Simulation summary

## γ′-Ni3Al (space group Pm-3m)
GGA-PBEsol results
net magnetic moment μ: 0.18 μ_B/atom
experiment: saturation moment per atom 0.0563 μB (magnetization measurement)

## LiCuMn2O4 (space group P-1), (001) in-plane biaxial strain of -3.6%, no out-of-plane cell relaxation
GGA-PBE results
net magnetic moment μ: 1.00 μ_B/atom

## Na2Ti2Sb2O (space group I4/mmm), biaxially strained by +1.2% in the (001) plane
GGA-PBE results
net magnetic moment μ: 0.07 μ_B/atom

## V2S3Se (space group P3m1), at the lattice parameters of Sn2S3Se
PBE+D3(BJ) results
net magnetic moment μ: 0.38 μ_B/atom

## WReSSe3 (space group P3m1), at 2 GPa
PBE+D3(BJ) results
net magnetic moment μ: 0.00 μ_B/atom

## alpha-Sr2VO4
GGA-PBE results
net magnetic moment μ: 0.12 μ_B/atom

## TiCo2Al (space group P4/mmm), ε_[001] = -4.5%, uniaxial
DFT-LDA results
net magnetic moment μ: 0.00 μ_B/atom
experiment: unstrained TiCo2Al (L2_1 Heusler, Fm-3m): saturation moment per atom 0.185 μB

## gupeiite (Fe3Si), P = 20 GPa
GGA-PBE results
net magnetic moment μ: 1.09 μ_B/atom
experiment: Fe3Si (Fm-3m) at ambient pressure: net moment 1.2 μB/atom (roughly)

## Hf2NbVO8 (space group Cmm2)
DFT-LDA results
net magnetic moment μ: 0.17 μ_B/atom

## LiMn3Ni4O12 (space group Im-3)
PBE+U results
net magnetic moment μ: 0.70 μ_B/atom

## La2RuAlO6 (space group P4/mmm)
WC results
remark: doubtful
net magnetic moment μ: 0.00 μ_B/atom

## La2CoCuSb4 (space group P-4m2), biaxially strained by -1.5% in the (001) plane
WC results
remark: doubtful
net magnetic moment μ: 0.15 μ_B/atom

## BaFe4Cu5Sn4 (space group I4/mcm)
GGA-PBE results
net magnetic moment μ: 0.00 μ_B/atom

## SrCaRu2O6 (space group Imm2)
r²SCAN results
net magnetic moment μ: 0.40 μ_B/atom

## Co3PbN (space group Pm-3m)
GGA-PBE results
net magnetic moment μ: 0.79 μ_B/atom

## Fe2C (space group Pnnm), magnetic moments reversed on every other (001) plane
MS2 results
net magnetic moment μ: 0.00 μ_B/atom
experiment: Fe2C (ε): saturation moment per atom 1.15 μB